First-principles data

Zn$_2$CdMgS$_4$ (R3m, #160) was studied in DFT-r2SCAN, where its lowest optical-branch frequency at the BZ center (negative for an imaginary mode) equals 38.17 1/cm and its lattice contribution to the thermal conductivity normal to the c axis at 300 K equals 10.52 W m-1 K-1. Within DFT-r2SCAN, Li5PS (P4/mmm) (+1.6% uniaxial strain along [001], other dimensions held) is found to have a lowest optical-branch frequency at the BZ center (negative for an imaginary mode) of 160.7 1/cm, an average high-frequency dielectric constant of 5.186, a n$_∞$ (orientational average) of 2.277 and a birefringence Δn (n$_e$ − n$_o$) of -0.012. Within vdW-DF3-opt1, L10 IrTa is found to have a lowest optical-branch frequency at the BZ center (negative for an imaginary mode) of 122.5 1/cm. BiSb3S2Te4 (R3m) was studied in r²SCAN+D3(BJ), where its lowest optical-branch frequency at the BZ center (negative for an imaginary mode) equals 11.02 1/cm. Within DFT-PBEsol, ScZnRhO4 (Imma) (-0.75% biaxial strain in the (100) plane) is found to have a lowest optical-branch frequency at the BZ center (negative for an imaginary mode) of 102.5 1/cm. Sn$_4$S$_2$SeTe (R3m, #160) was studied in MACE-MPA-0 (machine-learned potential), where its lowest optical-branch frequency at the BZ center (negative for an imaginary mode) equals -36.81 1/cm. Within r²SCAN+D3(BJ)-ATM, lithium orthoniobate (I4/mmm, #139) (+0.75% biaxial strain in the (110) plane) is found to have a lowest optical-branch frequency at the BZ center (negative for an imaginary mode) of -144.8 1/cm, an average high-frequency dielectric constant of 4.514 and a n$_∞$ (orientational average) of 2.125. FeMn$_5$ (P$\bar{6}$2m, #189) (+2.25% shear strain between [11-20] and [1-100]) was studied in MEAM (force field), where its lowest optical-branch frequency at the BZ center (negative for an imaginary mode) equals 112.0 1/cm. AgIrMg$_4$Ge$_2$ (P$\bar{6}$m2, #187) was studied in MACE-MPA-0 (machine-learned potential), where its lowest optical-branch frequency at the BZ center (negative for an imaginary mode) equals 24.74 1/cm. Within EAM (force field), Al$_4$CuTi$_5$ (P4/mmm, #123) is found to have a lowest optical-branch frequency at the BZ center (negative for an imaginary mode) of 42.73 1/cm. Within r²SCAN+D3(BJ), YLu2F3Br6 (C2/m) is found to have a lowest optical-branch frequency at the BZ center (negative for an imaginary mode) of 41.35 1/cm. Lu$_3$YSb$_2$Se$_2$ (Cm, #8) (on the lattice of YLu3Sb2Te2) was studied in DFT-PBEsol, where its lowest optical-branch frequency at the BZ center (negative for an imaginary mode) equals 53.07 1/cm. Within PET-OMat-S (machine-learned potential), GaAlTe$_3$ (Cc, #9) (+1% biaxial strain in the (100) plane) is found to have a lowest optical-branch frequency at the BZ center (negative for an imaginary mode) of 35.10 1/cm. B$_3$PAsSb (Cm, #8) was studied in PET-OMat-S (machine-learned potential), where its lowest optical-branch frequency at the BZ center (negative for an imaginary mode) equals 149.4 1/cm, its direction-averaged lattice contribution to the thermal conductivity at 300 K equals 135.0 W m-1 K-1 and its direction-averaged lattice contribution to the thermal conductivity at 300 K with every element isotopically pure equals 151.7 W m-1 K-1. Within r²SCAN+D3(BJ), c-boron nitride (-1% uniaxial strain along [001]) is found to have a lowest optical-branch frequency at the BZ center (negative for an imaginary mode) of 1058 1/cm, an average high-frequency dielectric constant of 4.441, a n$_∞$ (orientational average) of 2.107 and a birefringence Δn (n$_e$ − n$_o$) of -0.012. Experiment gives unstrained BN (hexagonal layered (hBN), P63/mmc) a size of the birefringence of 0.9 (single crystal, at 250 nm, optically negative, imaging spectroscopic ellipsometry). Experiment gives unstrained BN (zincblende, F-43m) an electronic permittivity of 4.5 and a refractive index of 2.117 (visible range). Cu$_4$Ca$_2$Te$_3$Se (Cm, #8) (at 3 GPa) was studied in SevenNet-l3i5 (machine-learned potential), where its lowest optical-branch frequency at the BZ center (negative for an imaginary mode) equals 35.21 1/cm. Within DFT-HSE06, Hf2Zr2O (P-3m1) is found to have a lowest optical-branch frequency at the BZ center (negative for an imaginary mode) of 67.37 1/cm. GaAl$_4$NAs$_4$ (I$\bar{4}$, #82) was studied in PET-OMAD-S (machine-learned potential), where its lowest optical-branch frequency at the BZ center (negative for an imaginary mode) equals 105.3 1/cm. Within DFT-PBEsol, ZnAuYLa (F$\bar{4}$3m, #216) is found to have a lowest optical-branch frequency at the BZ center (negative for an imaginary mode) of 60.46 1/cm. IrPt$_3$Si$_2$ (Cm, #8) was studied in DFT-PBEsol (remark: doubtful: it relaxed to a cell whose proportions differ from the given one's by over 8%), where its lowest optical-branch frequency at the BZ center (negative for an imaginary mode) equals 111.0 1/cm, its basal-plane ρ$_e$-ph at 300 K equals 3.015 μΩ-cm, its phonon-limited electrical resistivity ρ$_c$ at 300 K equals 3.070 μΩ-cm, its electron-phonon coupling constant λ equals 0.090 and its electron mean free path at 300 K equals 59.23 nm. Within PET-OMAD-S (machine-learned potential), CSi$_3$ (P$\bar{3}$m1, #164) is found to have a lowest optical-branch frequency at the BZ center (negative for an imaginary mode) of 94.39 1/cm. Within DFT-r2SCAN, HfSr$_2$O$_4$ (Pbam, #55) is found to have a lowest optical-branch frequency at the BZ center (negative for an imaginary mode) of 59.56 1/cm. C$_5$Si$_3$ (Pm, #6) was studied in DFT-PBEsol, where its lowest optical-branch frequency at the BZ center (negative for an imaginary mode) equals 264.6 1/cm. Within HSE12s, Au5Al (Cmmm) is found to have a lowest optical-branch frequency at the BZ center (negative for an imaginary mode) of 53.76 1/cm. Within DFT-HSE06, In$_2$MgSc$_3$ (P4/mmm, #123) is found to have a lowest optical-branch frequency at the BZ center (negative for an imaginary mode) of 79.53 1/cm. Mg4SnSe2Te3 (R3m) (-1% biaxial strain in the (0001) plane) was studied in DFT-r2SCAN, where its lowest optical-branch frequency at the BZ center (negative for an imaginary mode) equals 46.67 1/cm. Bi$_2$OS$_2$ (Ibam, #72) (+4.5% shear strain between [100] and [001]) was studied in DFT-PBEsol, where its lowest optical-branch frequency at the BZ center (negative for an imaginary mode) equals 46.25 1/cm, its average high-frequency dielectric constant equals 14.91 and its n$_∞$ (orientational average) equals 3.861. GaTi$_2$N (R3m, #160) was studied in DFT-PBEsol, where its lowest optical-branch frequency at the BZ center (negative for an imaginary mode) equals 121.7 1/cm, its basal-plane ρ$_e$-ph at 300 K equals 18.08 μΩ-cm, its phonon-limited electrical resistivity ρ$_c$ at 300 K equals 41.07 μΩ-cm, its electron-phonon coupling constant λ equals 0.277 and its electron mean free path at 300 K equals 6.931 nm. Within DFT-r2SCAN, germanium dioxide (I$\bar{4}$m2, #119) is found to have a lowest optical-branch frequency at the BZ center (negative for an imaginary mode) of 14.62 1/cm, a direction-averaged lattice contribution to the thermal conductivity at 300 K of 6.473 W m-1 K-1, a lattice contribution to the thermal conductivity normal to the c axis at 300 K of 4.704 W m-1 K-1, a κ$_L$ along the c axis at 300 K of 10.01 W m-1 K-1 and a direction-averaged lattice contribution to the thermal conductivity at 300 K with every element isotopically pure of 6.540 W m-1 K-1. Measurements on GeO2 (P42/mnm) find a thermal conductivity of 52.9 W/(m K) (film, 1100 nm, along c, 300 K, time-domain thermoreflectance). Au$_3$Zr$_2$ (P4/nmm, #129) was studied in DFT-PBEsol, where its lowest optical-branch frequency at the BZ center (negative for an imaginary mode) equals 43.40 1/cm. Within MACE-MPA-0 (machine-learned potential), MoTiSi$_4$C$_6$ (Pmm2, #25) is found to have a lowest optical-branch frequency at the BZ center (negative for an imaginary mode) of 58.30 1/cm. Ti$_3$AsN (P6$_3$/mmc, #194) was studied in DFT-PBEsol, where its lowest optical-branch frequency at the BZ center (negative for an imaginary mode) equals -122.9 1/cm.